DFT results

| crystal | symmetry | theory | remark | formation enthalpy [eV atom⁻¹] | experimental value |
|---|---|---|---|---|---|
| rhombohedral IrAuCu2 | R3m | hybrid DFT (HSE06) | - | 0.15 | - |
| SrAl2SnO6 | R-3 | DFT-PBEsol | - | -2.66 | - |
| tetragonal Fr2ZnH4 | I4/mmm | hybrid DFT (HSE06) | doubtful: it includes the strain energy of another functional's geometry | -0.06 | - |
| trigonal ZnAl2GeO6 | P-3m1 | HSE06+D3(BJ) | doubtful: it includes the strain energy of another functional's geometry | -2.28 | - |
| rhombohedral Ba3In4O9 | R-3 | MACE-MPA-0 (machine-learned potential) | - | -2.10 | - |
| trigonal Ge2SSeTe2 | P3m1 | hybrid DFT (HSE06) | doubtful: it includes the strain energy of another functional's geometry | 0.11 | - |
| rhombohedral Pb2Cd2S3Se | R-3m | DFT-PBEsol | - | -0.53 | - |
| orthorhombic Y4S3O4 | Amm2 | r2SCAN+D3(BJ) | - | -3.26 | - |
| tetragonal MnPt4 | I4/m | SevenNet-l3i5 (machine-learned potential) | not the ground state | -0.26 | - |
| tetragonal SrPbO3 | I4/mcm | hybrid DFT (HSE06) | - | -1.67 | SrPbO3 (Pnma): formation enthalpy -949.4 kJ/mol (powder, 298.15 K, isoperibol solution calorimetry in 6M HCl) |
| tetragonal GaNbO4 | I-4 | DFT-PBEsol | - | -2.29 | - |
| triclinic PdPtS4Cl4 | P-1 | rev-vdW-DF2 | - | -0.54 | - |
| rhombohedral In3Ga2Al2Sb7 | R3m | PET-OMat-S+D3(BJ) (machine-learned potential) | - | -0.04 | - |
| monoclinic SrGeN2O8 | C2/m | DFT (r2SCAN) | - | -0.85 | - |
| cubic ZrAuZn2 | Fm-3m | DFT-PBEsol | - | -0.34 | - |
| cubic TiRuNiAl | F-43m | SCAN | - | -0.81 | - |
| trigonal Hf2Ti2CN3 | P3m1 | SG4 | - | -1.51 | - |
| tetragonal In5P3As2 | I-4m2 | DFT (r2SCAN) | - | -0.37 | - |
| tetragonal YMn2GeSi | I4mm | rMS-RPBEl | - | -0.58 | - |
| cubic InSbO4 | F-43m | DFT (r2SCAN) | - | -1.23 | - |
| trigonal WRu3N4 | P3m1 | AM05 | doubtful: it includes the strain energy of another functional's geometry | 0.26 | - |
| Zn3MoN4 | Pmn21 | DFT (LDA) | doubtful: it includes the strain energy of another functional's geometry | -0.49 | - |
| tetragonal NbMoSi4 | P4/mmm | WC | - | -0.54 | - |
| rhombohedral NaIrSSe | R3m | vdW-DF2 | - | -0.52 | - |
| monoclinic Zr2TiS3H3Cl3 | Cm | HSE06+D3(BJ) | - | -1.47 | - |
| tetragonal TiCu2Ga | P4/mmm | SevenNet-l3i5 (machine-learned potential) | - | -0.17 | - |
| tetragonal CuAl3Sb2Te2 | P-4m2 | DFT (r2SCAN) | - | -0.34 | - |
| orthorhombic AgAlSeTe | I212121 | SOGGA | doubtful: it includes the strain energy of another functional's geometry | -0.35 | - |
| rhombohedral SrAlB2O6 | R-3 | DFT-PBEsol | - | -2.60 | - |
| tetragonal LuSc2InN | P4/mmm | WC | - | -1.18 | - |
| rhombohedral Ga2Al2BP5 | R3m | hybrid DFT (HSE06) | - | -0.43 | - |
| cubic ZrNi4Cu | F-43m | DFT (LDA) | - | -0.40 | - |